Benchmark for Eu5SiO4Cl6 (C2/c)

Volume: calculated: r²SCAN 20.96 Å³/atom | lab: 21.33 Å³/atom (diffraction)